| crystal | space group | case | measured | functional | remark | result |
|---|---|---|---|---|---|---|
| alpha-carbon tetrafluoride | No. 15 | - | - | r2SCAN-L | - | theoretical minimum vertical band gap 9.775 eV |
| C2 I6 Se1 | No. 11 | 3 GPa | - | HSE06+D3(BJ) | - | theoretical minimum vertical band gap 0.559 eV |
| spinel zinc gallate | No. 227 | - | - | TASK | - | theoretical minimum vertical band gap 4.451 eV |
| Mg$_2$SnCdSe$_4$ (magnesium tin cadmium selenide) | No. 12 | +0.75% biaxial strain parallel to (010) | - | GW (G0W0 from PBEsol) | - | theoretical minimum vertical band gap 2.086 eV |
| ordered Sn$_{0.75}$Ge$_{0.25}$Te | No. 13 | uniaxially strained by -1.5% along [001] | - | r2SCAN | doubtful: the gap is so narrow that the bands may be crossed or inverted | theoretical minimum vertical band gap 0.097 eV |
| C12H8AgN5O3 | C2, No. 5 | - | - | rVV10 | - | theoretical minimum vertical band gap 1.589 eV |
| Mg$_2$CdSn$_3$O$_6$ (magnesium cadmium tin oxide) | No. 8 | under +2.25% shear between [100] and [010] | - | HSE06+D3 | - | theoretical minimum vertical band gap 2.634 eV; strain energy per atom 0.158 meV per atom; shear stress τ 0.221 GPa |
| zirconium triselenide | No. 11 | uniaxially strained by +0.8% along [001] | - | HSE06+D3 | - | theoretical minimum vertical band gap 1.359 eV; strain energy per atom 0.085 meV per atom; uniaxial normal stress (compression negative) 0.195 GPa |
| C$_4$H$_6$N$_2$Te$_2$Si | No. 59 | 1 GPa | - | DD-r2SCANH+SOC | - | theoretical minimum vertical band gap 4.505 eV |
| spinel-type lithium molybdate | - | - | - | evGW0@r2SCAN | - | theoretical minimum vertical band gap 6.886 eV |
| wurtzite gallium arsenide | - | under +1.8% shear between [0001] and [1-100] | unstrained GaAs (F-43m): band gap = 1.43 eV (bulk) | HSE06 | - | theoretical minimum vertical band gap 1.319 eV; median optical excitation energy 4.736 eV; strain energy per atom 0.904 meV per atom; shear stress τ 0.703 GPa |
| Sc2Ga4AlInO12 | C2 | +1% uniaxial strain along [100] | - | HSE06 | - | theoretical minimum vertical band gap 4.608 eV |
| Rb2AuRhF6 | Fm-3m | on the lattice of Rb2AgRhF6 | - | r2SCAN | - | theoretical minimum vertical band gap 1.292 eV |
| S1 Sb2 Te2 | No. 10 | uniaxially strained by -1% along [010] | - | HSE06+D3 | - | theoretical minimum vertical band gap 0.664 eV; median optical excitation energy 2.311 eV; strain energy per atom 0.655 meV per atom; uniaxial normal stress (compression negative) -0.692 GPa |
| trirutile MgBi$_2$O$_6$ | - | - | band gap = 1.66 eV (trirutile, powder, UV-Vis diffuse reflectance) | PBEsol+D3(BJ) | - | theoretical minimum vertical band gap 0.566 eV |
| HgCd6Te7 | I-4m2 | - | - | HSE06 | - | theoretical minimum vertical band gap 1.211 eV |
| C$_{10}$H$_{16}$N$_4$O$_4$ | No. 14 | 2 GPa | - | HSE06+D3(BJ) | - | theoretical minimum vertical band gap 4.860 eV |
| Pb2CdZnSe4 | Pm | at 1 GPa | - | DSH | - | theoretical minimum vertical band gap 2.642 eV |
| Ga$_2$AlN$_3$ (gallium aluminum nitride) | No. 156 | -2% biaxial strain parallel to (0001) | Ga2AlN3 (alloy, P63mc): band gap = 4.09 eV (film, photoluminescence peak) | GLLB-SC | - | theoretical minimum vertical band gap 4.100 eV |
| ordered In$_{0.25}$Al$_{0.75}$P | No. 38 | +2% biaxial strain parallel to (100) | - | WC | - | theoretical minimum vertical band gap 1.225 eV |
| Li$_4$CuBr$_5$ (lithium copper bromide) | No. 160 | uniaxially strained by +1% along [11-20] | - | HSE06 | - | theoretical minimum vertical band gap 3.346 eV; strain energy per atom -0.103 meV per atom; uniaxial normal stress (compression negative) 0.298 GPa |
| Mg2 Se2 Te1 Zn1 | No. 36 | - | - | HSE06 | - | theoretical minimum vertical band gap 3.070 eV; hole effective mass (harmonic mean over directions) 0.489 m_e |
| Pb2BiScBa2O9 | #65 | cell parameters taken from Ba2ScBiTi2O9 | - | PBEsol | - | theoretical minimum vertical band gap 1.933 eV |
| RuFeP$_4$ (ruthenium iron phosphide) | No. 10 | +2% biaxial strain in (001), no Poisson relaxation | - | PBEsol | - | theoretical minimum vertical band gap 0.447 eV |